Computed values

Q: What does r²SCAN with independent particles and HSE06's gap give for cubic Rb2KMoF6 [Fm-3m, cubic] (gap: HSE06, wavelength: 589, thickness: 500)?
A: The high-frequency dielectric constant ε∞ in the independent-particle approximation is 2.17.

Task: estimate the r²SCAN with independent particles and HSE06's gap result for SbSeI [Pnma] (gap: HSE06, wavelength: 589, thickness: 500).
Answer: high-frequency dielectric constant ε∞ in the independent-particle approximation 10.82

Task: estimate the r²SCAN+rVV10 with independent particles and HSE06's gap result for monoclinic Bi4Se3S3 [P2_1/m, monoclinic] (gap: HSE06, wavelength: 589, thickness: 500).
Answer: high-frequency dielectric constant ε∞ in the independent-particle approximation 13.56

Task: estimate the r²SCAN+U with independent particles and HSE06's gap result for beta-Mn2V2O7 [C2/m] (gap: HSE06, wavelength: 589, thickness: 500).
Answer: high-frequency dielectric constant ε∞ in the independent-particle approximation 5.44

Task: estimate the r²SCAN+rVV10 with independent particles and r²SCAN+rVV10's gap result for tetragonal CsYb2Br5 [I4/mcm, tetragonal] (gap: own, wavelength: 589, thickness: 500).
Answer: high-frequency dielectric constant ε∞ in the independent-particle approximation 4.21

Task: estimate the r²SCAN with independent particles and r²SCAN's gap result for cubic CoSbS [P2_13, cubic] (gap: own, wavelength: 589, thickness: 500).
Answer: high-frequency dielectric constant ε∞ in the independent-particle approximation 20.58

Task: estimate the r²SCAN+U with independent particles and HSE06's gap result for hexagonal VO2 [P-62c, hexagonal] (gap: HSE06, wavelength: 589, thickness: 500).
Answer: high-frequency dielectric constant ε∞ in the independent-particle approximation 3.73
Measurements on VO2 (P21/c) find an electronic permittivity of 12 (295 K, infrared micro-transmission).

Task: estimate the r²SCAN with independent particles and HSE06's gap result for tetragonal LiTaNi2Sb2 [I-42d, tetragonal] (gap: HSE06, wavelength: 589, thickness: 500).
Answer: high-frequency dielectric constant ε∞ in the independent-particle approximation 18.11

Task: estimate the r²SCAN with independent particles and HSE06's gap result for CsTaB2O6 [Amm2] (gap: HSE06, wavelength: 589, thickness: 500).
Answer: high-frequency dielectric constant ε∞ in the independent-particle approximation 3.12

Task: estimate the PBE with independent particles and HSE06's gap result for HfTi2N3Br3 [Pmmn] (gap: HSE06, wavelength: 589, thickness: 500).
Answer: high-frequency dielectric constant ε∞ in the independent-particle approximation 6.22

Q: What does r²SCAN with independent particles and HSE06's gap give for BaYCuSe3 [Cmcm] (gap: HSE06, wavelength: 589, thickness: 500)?
A: The high-frequency dielectric constant ε∞ in the independent-particle approximation is 6.41.

Q: What does r²SCAN+rVV10 with independent particles and HSE06's gap give for Ag4(AsO4)Cl [P21] (gap: HSE06, wavelength: 589, thickness: 500)?
A: The high-frequency dielectric constant ε∞ in the independent-particle approximation is 4.63.

Q: What does r²SCAN+rVV10 with independent particles and HSE06's gap give for monoclinic LiLuBr2Cl2 [P2/c, monoclinic] (gap: HSE06, wavelength: 589, thickness: 500)?
A: The high-frequency dielectric constant ε∞ in the independent-particle approximation is 3.37.

Q: What does r²SCAN with independent particles and HSE06's gap give for trigonal BaTa2O6 [P-31m, trigonal] (gap: HSE06, wavelength: 589, thickness: 500)?
A: The high-frequency dielectric constant ε∞ in the independent-particle approximation is 3.67.

Q: What does r²SCAN+rVV10 with independent particles and HSE06's gap give for rhombohedral LuGeSe3 [R-3, rhombohedral] (gap: HSE06, wavelength: 589, thickness: 500)?
A: The high-frequency dielectric constant ε∞ in the independent-particle approximation is 7.20.

Q: What does r²SCAN+U with independent particles and HSE06's gap give for cubic CsFeO2 (gap: HSE06, wavelength: 589, thickness: 500)?
A: The high-frequency dielectric constant ε∞ in the independent-particle approximation is 3.49.

Task: estimate the r²SCAN+rVV10 with independent particles and HSE06's gap result for orthorhombic InSn2I4Cl [Fmm2, orthorhombic] (gap: HSE06, wavelength: 589, thickness: 500).
Answer: high-frequency dielectric constant ε∞ in the independent-particle approximation 7.15

Task: estimate the r²SCAN+rVV10 with independent particles and HSE06's gap result for monoclinic K2AgAuCl6 [C2/m, monoclinic] (gap: HSE06, wavelength: 589, thickness: 500).
Answer: high-frequency dielectric constant ε∞ in the independent-particle approximation 6.60

Task: estimate the r²SCAN with independent particles and HSE06's gap result for hexagonal CsCuSe [P6_3/mmc, hexagonal] (gap: HSE06, wavelength: 589, thickness: 500).
Answer: high-frequency dielectric constant ε∞ in the independent-particle approximation 5.78

Task: estimate the r²SCAN with independent particles and HSE06's gap result for orthorhombic Mg4FeH6 [Cmmm, orthorhombic] (gap: HSE06, wavelength: 589, thickness: 500).
Answer: high-frequency dielectric constant ε∞ in the independent-particle approximation 9.11

Task: estimate the r²SCAN+rVV10 with independent particles and HSE06's gap result for vacancy-ordered double perovskite Cs2PtBr6 (gap: HSE06, wavelength: 589, thickness: 500).
Answer: high-frequency dielectric constant ε∞ in the independent-particle approximation 4.33

Task: estimate the r²SCAN+rVV10 with independent particles and HSE06's gap result for trigonal Sn2Sb2Te5 [P-3m1, trigonal] (gap: HSE06, wavelength: 589, thickness: 500).
Answer: high-frequency dielectric constant ε∞ in the independent-particle approximation 45.51